Simulation summary

Task: estimate the HSE06 result for a 2D slab of WSSe.
Answer: calculated width of the largest electronic gap close to EF 2.440 eV and calculated E_gap (HOMO-LUMO) 2.440 eV

Q: What does MACE-MPA-0 (machine-learned potential) give for Mg2PtAg (space group P4/mmm, No. 123)?
A: The compression modulus is 78 GPa.

Task: estimate the LDA result for a (111)-oriented film of Au (≈12 Å thick, Au → Cu substitution at the outermost Au sites).
Answer: average nearest-neighbour interatomic distance 2.636 Å, thickness between the outermost atoms 8.644 Å and nearest-neighbor distance between a substituted site and the rest of the film 2.578 Å

Task: estimate the SevenNet-0 (machine-learned potential) result for a 2D slab of PdPtBr2Cl2 (remark: doubtful: it relaxed to a cell whose proportions differ from the given one's by over 8%).
Answer: enthalpy of mixing from the two-dimensional end members PdPtCl4 and PdPtBr4 of the same structure type 1.869 meV/atom

Task: estimate the PBEsol result for CaCuP (space group P63/mmc, No. 194).
Answer: electronic DOS in a window of about ±0.4 eV centered on the Fermi energy 0.215 states/eV per atom

Task: estimate the PBE result for a (0001) film of Fe3Co2 (about 8 Å thick ({111} on the underlying cubic axes), with Pt for the outermost Co).
Answer: average nearest-neighbour interatomic distance 2.445 Å, thickness between the outermost atoms 7.469 Å and nearest-neighbor distance between a substituted site and the rest of the film 2.469 Å

Task: estimate the PBE result for Cl substituting for O (site 1 of 2) in BaZrO3 (space group I4/mcm) (16.7% Cl).
Answer: cell parameter a 6.011 Å, c lattice constant 9.293 Å, mean dopant-site bond length (CN = 2) 2.602 Å and atomic volume change ΔΩ/Ω0 10.42 %

Q: What does RPBE give for a (100) slab of ZrNiGe2 (space group Pmn21, No. 31) (3.9-Å-thick slab)?
A: The work function φ is 4.3 eV.

Task: estimate the LDA result for In3GaSe3S (space group P3m1, No. 156).
Answer: calculated width of the largest electronic gap close to EF 0.278 eV and calculated E_gap (HOMO-LUMO) 0.278 eV

Task: estimate the PBEsol result for a 2D slab of MgTiO3.
Answer: electron affinity 1.7 eV

Task: estimate the PBEsol result for rutile HfO2.
Answer: cell parameter a 4.811 Å, c lattice constant 3.198 Å, D_calc 9.444 g/cm3, average nearest-neighbour interatomic distance 2.076 Å and avg. distance from Hf to its 6 NNs 2.077 Å
In experiments on HfO2 (phase not stated), the density is 10.108 g/cm³ (X-ray diffraction).

Q: What does PBE give for the (010) surface of Ta2O5 (space group Cmmm) (13.1 Å film)?
A: The average nearest-neighbour interatomic distance is 1.944 Å, the film thickness measured between the outermost atomic centers is 11.10 Å and the separation of the closest pair of atoms is 1.894 Å.

Task: estimate the PBE result for Te-site P in a sheet of ordered InTe0.5Se0.5 (with 11.1% phosphorus).
Answer: net spin magnetisation per cell 1 Bohr magnetons and maximum spin magnetic moment on a single atom 0.161 Bohr magnetons

Q: What does non-SCC DFTB (tight binding) give for SiC (space group P63/mmc, No. 194)?
A: The atomic volume is 12 A^3/atom.
Experimentally, SiC (R3m) has a volume of 10.33 Å³/atom (diffraction).

Task: estimate the SCAN result for a (11-20) slab of ordered Cs0.5K0.5Br (space group R-3m, No. 166) (9.9-Å-thick slab) (remark: doubtful: it includes the strain energy of another functional's geometry).
Answer: specific surface energy 0.2 J/m^2

Q: What does PBE give for a (11-20) slab of Al2NP (space group R3m, No. 160) (7.0-Å-thick slab)?
A: The ionisation energy is 5.3 eV.

Task: estimate the BLYP result for Ti3Ta2Ru5 (space group P2/m, No. 10).
Answer: electronic DOS in a window of about ±0.4 eV centered on the Fermi energy 1.081 states/eV per atom

Task: estimate the LDA result for a (100) slab of HfZr5Au2Ag (space group Fmm2, No. 42) (6.9-Å-thick slab).
Answer: electronic DOS in a window of about ±0.2 eV centered on the Fermi energy 1.437 states/eV per atom

Q: What does revPBE give for P-site S in BaPd2PAs (space group P4/mmm, No. 123) (with 25% sulfur) (remark: doubtful)?
A: The electronic DOS in a window of about ±0.4 eV centered on the Fermi energy is 0.390 states/eV per atom.

Task: estimate the PBEsol result for CsRb3Br2I2 (space group I4mm, No. 107).
Answer: compression modulus 15 GPa

Q: What does PET-OMAD-S (machine-learned potential) give for TiSn3S4Te2Se2 (space group C2/m, No. 12)?
A: The transverse sound velocity vt of the polycrystalline aggregate is 1.830 km s⁻¹ and the Debye temperature from elastic wave velocities is 207.7 K.

Task: estimate the PBE result for the (10-10) surface of Cu2Al3 (space group P-3m1) (10.8 Å film).
Answer: electronic DOS in a window of about ±0.2 eV centered on the Fermi energy 0.396 states/eV per atom

Q: What does PBEsol give for Sr4HfZrSn2O12 (space group I4/m, No. 87)?
A: The D_calc is 6.471 g/cm3, the average nearest-neighbour interatomic distance is 2.169 Å, the cell parameter a is 8.062 Å, the c lattice constant is 8.289 Å, the avg. distance from Hf to its 6 NNs is 2.058 Å and the avg. distance from Zr to its 6 NNs is 2.073 Å.

Q: What does PBE+D3(BJ) give for ZrBr2Cl2 (space group P2, No. 3)?
A: The atomic volume is 30 A^3/atom.

Q: What does PBE give for a (100) slab of TaVO5 (space group Pmn21, No. 31) (7.5-Å-thick slab)?
A: The electron affinity is 4.8 eV.

Q: What does rev-vdW-DF2 give for SnGeSb4S3Te5 (space group Pm)?
A: The average distance from Ge to the nearest atom is 2.568 Å and the average distance from Sn to the nearest atom is 2.676 Å.

Q: What does RPBE give for the (10-10) surface of TlBiTe2 (space group R-3m) (4.0 Å film) (remark: doubtful: it includes the strain energy of another functional's geometry)?
A: The specific surface energy is 0.3 J/m^2.

Q: What does r2SCAN give for a 2D slab of VOCl?
A: The electronic DOS in a window of about ±0.4 eV centered on the Fermi energy is 0.298 states/eV per atom, the spin polarization ratio near the Fermi energy is 100 % and the maximum spin magnetic moment on a single atom is 1.859 Bohr magnetons.

Q: What does rev-vdW-DF2 give for WMoS3Se (space group R3m, No. 160)?
A: The cell parameter a is 3.205 Å and the c lattice constant is 37.47 Å.

Q: What does AM05 give for ordered Cs0.25Rb0.75Au (space group P4/mmm, No. 123)?
A: The compression modulus is 11 GPa.

Task: estimate the PBE result for BaSr3Zr4O12 (space group Pm, No. 6).
Answer: heat of formation -3.3 eV per atom

Task: estimate the HSE06 result for the (100) surface of α-PbO2 (space group Pbcn) (5.1 Å film).
Answer: calculated Eg^dir 1.672 eV